Calculations on orthorhombic SnAg6Ca3Si5 (Fmm2) with PET-MAD-S 1.6 (machine-learned potential) yield a transverse speed of sound in a polycrystal of 2.463 km/s and an elastic Debye temperature of 302.0 K.

With BEEF-vdW, we obtain for an orthorhombic Ti6O(010) slab (Cmmm) (film 8.1 angstroms in thickness) a work function of 3.7 eV.

With PET-MAD-S 1.6 (machine-learned potential), we obtain for rhombohedral Cu2AgSr (R3m) a formation energy of -0.1 eV/atom.

With r²SCAN+rVV10, we obtain for In_Hg in orthorhombic ordered Mg0.5Hg0.5Te (Pmn21) (1-in-8 replacement) a substitution energy of 0.2 eV.

Calculations on a two-dimensional structure of monoclinic Ga2InTe3 (C2/m) (1-layer slab) with r²SCAN+D3(BJ) yield a calculated band gap of 1.6 eV.

With r²SCAN, we obtain for Pt_Pd (site 2 of 3) in monoclinic Pd5Nb (C2/m) (3.33% Pt-doped) a density of states within about 0.4 eV of the Fermi level of 0.739 states/eV per atom.

With PET-OMat-S (machine-learned potential), we obtain for hexagonal MoNbSi (P-62m) a lowest optical phonon at the zone centre (negative if imaginary) of 75.88 cm⁻¹.

With r²SCAN, we obtain for rhombohedral ZnYAsO (R-3m) a volume of 17 Å³/atom.

With PBEsol, we obtain for a monoclinic Sc4N2Se3(010) slab (C2/m) (film 3.7 angstroms in thickness) an ionization energy of 6.0 eV.

With PBEsol+DMFT, we obtain for Sn_Al (next to 6 Al and 6 Cr) in hexagonal AlCrHfC (P-6m2) (1-in-8 replacement) a largest lasting moment of a d shell in the paramagnet of 1.114 μB and a largest instantaneous moment of a d shell of 2.225 μB.

Calculations on Se_N (next to 4 Hf, 1 Nb and 1 Zr) in tetragonal NbZr3HfN5 (I4mm) (1-in-25 replacement) with PBEsol (remark: doubtful) yield a substitution energy of 4.5 eV.

Calculations on Si_In in NaCl-type InAs (25% Si-doped) with r²SCAN+D3(BJ) yield a density of states within about 0.4 eV of the Fermi level of 0.388 states/eV per atom.

With r²SCAN, we obtain for the (10-10) surface of RuCo3 (P-3m1) (8.9 Å film) a density of states within about 0.2 eV of the Fermi level of 0.909 states/eV per atom, a spin polarisation near the Fermi level of -34.15 % and a largest spin moment on one atom of 2.082 μB.

With rVV10, we obtain for a two-dimensional structure of monoclinic TlCaBr3 (P21/m) (1-layer slab) an electron affinity of 2.9 eV.

Calculations on rhombohedral Ni2PtGe4 (R-3m) with r²SCAN-L (remark: doubtful: it includes the strain energy of another functional's geometry) yield a formation energy of -0.2 eV/atom.

Calculations on an orthorhombic UBN(100) slab (Cmcm) (film 3.5 angstroms in thickness) with optPBE-vdW yield a work function of 3.4 eV.

With r²SCAN, we obtain for V_Na⁰ in trigonal ThNa2F6 (P-31m) (27-atom supercell) a mean outward shift of the defect site's first shell of neighbours of 0.108 Å and a largest shift of a host atom of 0.154 Å.

Calculations on the (11-20) surface of Ba2Pt6AlP (R-3m) (13.1 Å film) with WC (remark: doubtful: it includes the strain energy of another functional's geometry) yield a surface energy of 1.2 J/m2.

Calculations on Pd_Al⁰ (10-fold site) in monoclinic Al8Pd4Sr (C2/m) (26-atom cell, chemical potentials of the pure elements) with mBEEF (remark: doubtful: it includes the strain energy of another functional's geometry) yield a formation energy of -0.4 eV.

Calculations on a monoclinic Bi2In8Au(100) slab (C2/m) (film 8.5 angstroms in thickness) with HSE06 yield a calculated band gap of 0.0 eV.

Experiment gives undoped NiO (R-3m) a band gap of 3.5 eV (4 K, optical reflectivity). Calculations on S substituting for O in NiO (R-3m) (1 in 14) with BEEF-vdW yield a calculated widest gap near the Fermi level of 0.761 eV and a calculated gap between filled and empty levels of 0.761 eV.

Calculations on a sheet of SrCdAsI (R-3m) (1 layer) with r²SCAN+D3(BJ) yield a mean electron effective mass of 0.11 m_e.

Calculations on N substituting for O (site 3 of 4) in SrLaTi2O6 (Pmn21) (1 in 24) with HISS yield a density of states within about 0.4 eV of the Fermi level of 0.216 states/eV per atom.

Calculations on an orthorhombic Al3Ru6Nb2Ti(001) slab (Immm) (film 19.4 angstroms in thickness) with MACE-MPA-0 (machine-learned potential) yield a surface energy of 2.4 J/m2.